{"compound": "monoclinic Ca2GaGeN", "space_group": "P21/m, no. 11", "method": "DFT-r2SCAN", "calculated band gap [eV]": 0.12}
{"compound": "tetragonal BeB2S4", "space_group": "I-4, no. 82", "method": "DFT-r2SCAN", "calculated band gap [eV]": 2.72}
{"compound": "rhombohedral MgNiTi2O6", "space_group": "R3, no. 146", "method": "r2SCAN+U", "calculated band gap [eV]": 3.53}
{"compound": "GaSnO(BO3)", "space_group": "Pnma", "method": "DD-r2SCANH with spin-orbit coupling", "calculated band gap [eV]": 4.77}
{"compound": "Ba3La9AsSe15", "space_group": "R3", "method": "DFT-HSE06", "calculated band gap [eV]": 2.08}
{"compound": "monoclinic LiSr4N2F3", "space_group": "C2/m, no. 12", "method": "DFT-HSE06", "calculated band gap [eV]": 2.55}
{"compound": "tetragonal NHF6", "space_group": "I-4m2, no. 119", "method": "DFT-HSE06", "calculated band gap [eV]": 5.67}
{"compound": "Ba2N", "space_group": "R-3m", "experiment": "band gap 0 eV (metallic, no gap)", "method": "DFT-PBEsol", "calculated band gap [eV]": 0.00}